Calculations on BiNiO(AsO4) (P-1) with GGA-PBE yield a formation energy of -1.12 eV per atom.
Calculations on Lu2AuO2Br3 (P-1) with r²SCAN yield a mean atomic volume of 24.8 Å^3/atom.
Calculations on LiHF2 (P3221) with HSE yield a theoretical electronic band gap of 9.73 eV.
Calculations on K2NiF4-type FeK₂F₄ with HSE yield a band gap narrowing due to parallel spin alignment (HSE06) of 0.38 eV and a HSE06 band gap in the ferromagnetic state of 3.20 eV.
Calculations on Rb2NaAgBr6 (I4/m) with HSE yield a theoretical direct band gap of 1.05 eV.
With r²SCAN, we obtain for AlGaY (Pnma) a formation energy of -0.65 eV per atom.
Experimentally, HfIr3 (Pm-3m) has a volume of 15.13 Å³/atom (diffraction). Calculations on HfIr3 (P63/mmc) with r²SCAN yield a mean atomic volume of 15.4 Å^3/atom.
As measured, Sc3In (hexagonal, P63/mmc) has a density of 4.38 g/cm³. Calculations on Sc3In (Pm-3m) (no spin) with GGA-PBE yield a mass per unit volume of 4.46 g cm⁻³, a cohesive energy E_c of 3.95 eV per atom and a density of states at the Fermi energy of 2.24 per eV per atom.
Calculations on VClF₂ (I4₁/amd) with r²SCAN yield a mean atomic volume of 19.5 Å^3/atom.
Calculations on VMg₂O₄ (Imma) with r²SCAN yield a theoretical electronic band gap of 0.91 eV.
Calculations on NiSrNa₂F₆ (P2₁/c) with r²SCAN yield a theoretical electronic band gap of 3.53 eV.
With r2SCAN+U, we obtain for trititanium pentoxide (Ti₃O₅) (Cmc2₁) a largest atomic magnetic moment of 0.66 μ_B, a saturation magnetisation μ_0M_s of 0.00 T and a min(E_non-FM) − E_FM of -6 meV per magnetic atom.